formula	space group	case	method	volume [Å^3/atom]	experimental value
Ca2CuO2Cl2	I4/mmm	+2.4% biaxial strain in the (001) plane	PBEsol	15.9	unstrained Ca2CuO2Cl2 (I4/mmm): volume = 15.99 Å³/atom (diffraction)